Simulation summary

At the HSE06 level, triclinic InGa2AlO6 (P1, no. 1) shows a density of 6.059 g/cm³, a mean distance to the nearest neighbour of 1.920 Å, a lattice constant a of 5.843 Å, a lattice constant b of 5.936 Å, a lattice constant c of 5.964 Å and a mean distance from In to its 6 nearest neighbours of 2.150 Å.
According to HSE06, orthorhombic niobium dioxyfluoride (Imma, no. 74) has a density of 3.972 g/cm³, a mean distance to the nearest neighbour of 1.941 Å, a lattice constant a of 5.611 Å, a lattice constant b of 7.618 Å, a lattice constant c of 5.630 Å and a mean distance from the Nb site to its 6 nearest neighbours of 1.964 Å. In the lab, NbO2F (cubic, Pm-3m) shows a density of 4 g/cm³ (298 K).
At the r²SCAN level, rhombohedral K3Sc2AlSb3H3 (R3, no. 146) shows a density of 2.959 g/cm³, a mean distance to the nearest neighbour of 2.279 Å, a lattice constant a of 8.017 Å, a lattice constant c of 18.23 Å and a mean distance from the K site to its 3 nearest neighbours of 2.826 Å.
At the r²SCAN level, trigonal RbCdBiF6 (P312, no. 149) shows a density of 4.657 g/cm³, a mean distance to the nearest neighbour of 2.314 Å, a lattice constant a of 6.134 Å and a mean distance from the Cd site to its 6 nearest neighbours of 2.243 Å.
At the r²SCAN level, tetragonal LaYCdZn (P4mm, no. 99) shows a density of 6.425 g/cm³, a mean distance to the nearest neighbour of 3.149 Å, a lattice constant a of 3.687 Å, a lattice constant c of 7.710 Å and a mean distance from the Cd site to its 13 nearest neighbours of 3.453 Å.
According to r²SCAN, L12 AuNi3 has a density of 12.59 g/cm³, a mean distance to the nearest neighbour of 2.591 Å, a lattice constant a of 3.664 Å and a mean distance from the Ni site to its 12 nearest neighbours of 2.591 Å.
According to r²SCAN, CuPd2Sn (Fm-3m) has a density of 10.66 g/cm³, a mean distance to the nearest neighbour of 2.714 Å, a lattice constant a of 6.268 Å and a mean distance from the Cu site to its 8 nearest neighbours of 2.714 Å. Measurements on CuPd2Sn (cabriite, Pmmm) find a density of 11.1 g/cm³ (directly measured, natural mineral).
According to r²SCAN, trigonal Cu3CdZn2Te6 (P3m1, no. 156) has a density of 5.998 g/cm³, a mean distance to the nearest neighbour of 2.600 Å, a lattice constant a of 4.226 Å, a lattice constant c of 21.47 Å and a mean distance from the Te site to its 4 nearest neighbours of 2.625 Å.
At the r²SCAN level, tetragonal MoPt (P4/mmm, no. 123) shows a density of 15.95 g/cm³, a mean distance to the nearest neighbour of 2.706 Å, a lattice constant a of 2.706 Å, a lattice constant c of 4.137 Å and a mean distance from the Pt site to its 12 nearest neighbours of 2.780 Å. As measured, MoPt (phase not stated) has a density of 15.7 g/cm³ (approximate).
According to r²SCAN, monoclinic In4N3P (Cm, no. 8) has a density of 6.183 g/cm³, a mean distance to the nearest neighbour of 2.223 Å, a lattice constant a of 13.62 Å, a lattice constant b of 3.700 Å, a lattice constant c of 6.393 Å and a β of the conventional cell of 117.5 °.
At the r²SCAN level, orthorhombic CsMg2Hg2As3 (Pmmm, no. 47) shows a density of 6.114 g/cm³, a mean distance to the nearest neighbour of 2.836 Å, a lattice constant a of 4.464 Å, a lattice constant b of 4.487 Å, a lattice constant c of 10.95 Å and a mean distance from the Hg site to its 8 nearest neighbours of 2.966 Å.
At the HSE06 level, Li3TaSe3S (Cm) shows a density of 4.018 g/cm³, a mean distance to the nearest neighbour of 2.394 Å, a lattice constant a of 8.258 Å, a lattice constant b of 8.302 Å, a lattice constant c of 6.989 Å and a β of the conventional cell of 125.7 °.
According to HSE06, AlGa3Te6 (P1) has a density of 5.131 g/cm³, a mean distance to the nearest neighbour of 2.597 Å, a lattice constant a of 7.339 Å, a lattice constant b of 7.375 Å, a lattice constant c of 8.014 Å and a mean distance from the Te site to its first shell of neighbours of 2.645 Å.
At the r²SCAN level, BaSe3 (Cmcm) shows a density of 4.529 g/cm³, a mean distance to the nearest neighbour of 2.596 Å, a lattice constant a of 8.451 Å, a lattice constant b of 10.81 Å, a lattice constant c of 6.010 Å and a shortest distance from Ba to another atom of 3.289 Å. When BaSe3 (BaS3 type, P-421m) is measured, the density is 5.52 g/cm³ (X-ray powder diffraction).
According to HSE06, monoclinic K2CdCl4 (C2/m, no. 12) has a density of 2.768 g/cm³, a mean distance to the nearest neighbour of 2.778 Å, a lattice constant b of 4.058 Å, a lattice constant c of 8.275 Å, a β of the conventional cell of 119.6 ° and a mean distance from Cl to its nearest neighbour of 2.641 Å.
According to r²SCAN, orthorhombic Ga2BAs3 (Imm2, no. 44) has a density of 5.348 g/cm³, a mean distance to the nearest neighbour of 2.213 Å, a lattice constant a of 3.773 Å, a lattice constant b of 11.37 Å, a lattice constant c of 5.430 Å and a mean distance from the As site to its first shell of neighbours of 2.246 Å.
According to r²SCAN, tetragonal CuAgZnGeS4 (I-4, no. 82) has a density of 4.553 g/cm³, a mean distance to the nearest neighbour of 2.304 Å, a lattice constant a of 5.359 Å, a lattice constant c of 11.12 Å and a mean distance from the Ge site to its 4 nearest neighbours of 2.254 Å.
At the r²SCAN level, L12 Ni3Mn shows a density of 8.587 g/cm³, a mean distance to the nearest neighbour of 2.509 Å, a lattice constant a of 3.548 Å and a mean distance from the Mn site to its 12 nearest neighbours of 2.509 Å. In the lab, it shows a = 3.59 Å (295 K).
At the r²SCAN level, orthorhombic Li2TiSe3 (Imm2, no. 44) shows a density of 3.365 g/cm³, a mean distance to the nearest neighbour of 2.428 Å, a lattice constant a of 4.083 Å, a lattice constant b of 12.12 Å, a lattice constant c of 5.956 Å and a mean distance from the Li site to its 4 nearest neighbours of 2.578 Å.
At the r2SCAN+D3(BJ) level, trigonal ScGeTe3 (P-31m, no. 162) shows a density of 5.347 g/cm³, a mean distance to the nearest neighbour of 2.617 Å, a lattice constant a of 7.083 Å, a lattice constant c of 7.154 Å and a mean distance from the Ge site to its 4 nearest neighbours of 2.531 Å.
According to r2SCAN+D3(BJ), rhombohedral In4SSe3Te2 (R3m, no. 160) has a density of 6.113 g/cm³, a mean distance to the nearest neighbour of 2.749 Å, a lattice constant a of 4.014 Å, a lattice constant c of 57.44 Å and a mean distance from the In site to its first shell of neighbours of 2.819 Å.
According to rVV10, orthorhombic Cu2Si2S3O3 (Pmm2, no. 25) has a density of 3.275 g/cm³, a mean distance to the nearest neighbour of 1.882 Å, a lattice constant a of 3.175 Å, a lattice constant b of 10.53 Å, a lattice constant c of 4.969 Å and a mean distance from O to its nearest neighbour of 1.668 Å.
According to r²SCAN, YInO3 (Cm) has a density of 6.387 g/cm³, a mean distance to the nearest neighbour of 2.180 Å, a lattice constant a of 13.97 Å, a lattice constant b of 3.403 Å, a lattice constant c of 8.368 Å and a β of the conventional cell of 99.21 °.
At the r2SCAN+D3(BJ) level, trigonal Bi4S4ICl3 (P3m1, no. 156) shows a density of 5.561 g/cm³, a mean distance to the nearest neighbour of 2.799 Å, a lattice constant a of 8.091 Å, a lattice constant c of 6.306 Å, a mean distance from Cl to its 3 nearest neighbours of 2.921 Å and a mean distance from I to its 3 nearest neighbours of 3.220 Å.
According to r²SCAN, TiSi2-type titanium digermanide has a density of 6.754 g/cm³, a mean distance to the nearest neighbour of 2.619 Å, a lattice constant a of 5.038 Å, a lattice constant b of 8.624 Å, a lattice constant c of 8.743 Å and a mean distance from the Ge site to its 10 nearest neighbours of 2.785 Å. Experiment gives TiGe2 (Fddd) a density of 6.69 g/cm³ (TiSi2 type, X-ray) and a = 8.611, b = 5.031, c = 8.789 Å (powder XRD, on the paper's own axes).
According to r²SCAN, triclinic calcium pyroantimonate (P-1, no. 2) has a density of 4.408 g/cm³, a mean distance to the nearest neighbour of 1.961 Å, a lattice constant a of 6.915 Å, a lattice constant b of 7.314 Å, a lattice constant c of 7.363 Å and a mean distance from the Sb site to its first shell of neighbours of 1.920 Å.
According to r²SCAN, tetragonal Ag2CuSbTe4 (I-42m, no. 121) has a density of 6.042 g/cm³, a mean distance to the nearest neighbour of 2.656 Å, a lattice constant a of 6.225 Å, a lattice constant c of 12.93 Å and a mean distance from the Te site to its 4 nearest neighbours of 2.734 Å.
At the r²SCAN level, trigonal GaB3As3Sb (P3m1, no. 156) shows a density of 5.502 g/cm³, a mean distance to the nearest neighbour of 2.155 Å, a lattice constant a of 3.601 Å, a lattice constant c of 12.06 Å and a mean distance from the B site to its 4 nearest neighbours of 2.187 Å.
At the HSE06 level, trigonal Be3Hg2ZnS6 (P3m1, no. 156) shows a density of 5.071 g/cm³, a mean distance to the nearest neighbour of 2.216 Å, a lattice constant a of 3.700 Å, a lattice constant c of 18.95 Å and a mean distance from the Be site to its 4 nearest neighbours of 2.193 Å.
At the GGA-PBEsol level, Cr2FePd2 (Cmcm) shows a density of 9.780 g/cm³, a mean distance to the nearest neighbour of 2.469 Å, a lattice constant a of 3.894 Å, a lattice constant b of 16.70 Å, a lattice constant c of 3.893 Å and a mean distance from Cr to its 8 nearest neighbours of 2.463 Å.
At the r²SCAN level, rhombohedral GaAl3P2As2 (R3m, no. 160) shows a density of 3.477 g/cm³, a mean distance to the nearest neighbour of 2.396 Å, a lattice constant a of 3.941 Å, a lattice constant c of 38.60 Å and a mean distance from the As site to its 4 nearest neighbours of 2.435 Å.
According to HSE06, orthorhombic Mg3CaO4 (Pmmm, no. 47) has a density of 3.497 g/cm³, a mean distance to the nearest neighbour of 2.129 Å, a lattice constant a of 3.066 Å, a lattice constant b of 4.425 Å, a lattice constant c of 6.196 Å and a mean distance from the Ca site to its 6 nearest neighbours of 2.262 Å.